Crystal	Space group	System	Functional	Volume [Å³ per atom]	measured
Pt2AsTe	P-6m2	-	GGA-PBEsol	19.6	-
Sr2CaAl	P4mm	-	vdW-DF	39.4	-
MgTiRuIr	F-43m	+2% biaxial strain in the (111) plane	OFR2	14.7	-
delafossite AgInO2	R-3m	-2% uniaxial strain along [11-20]	r²SCAN	14.6	unstrained AgInO2 (R-3m): volume 14.63 Å³/atom (diffraction)
TlAlPAs	Cc	-	r²SCAN	24.9	-
PtAu3	C2/m	(001) in-plane biaxial strain of -1.2%	EAM (force field)	17.3	-
Cu2ZnSnS2Se2	C2	-	SevenNet-l3i5 (machine-learned potential)	22.1	-
Ti3WC4	R-3m	-	GFN1-xTB (tight binding)	9.6	-
HfVBr6	P-31m	-	PET-OMat-S+D3(BJ) (machine-learned potential)	29.3	-
Ti2MoGa	P4/mmm	-	WC	15.5	-
MgYAlSn2	P3m1	-	GGA-PBEsol	25.5	-
AgInC4N4	P-43m	at a pressure of 6 GPa	r²SCAN	22.9	-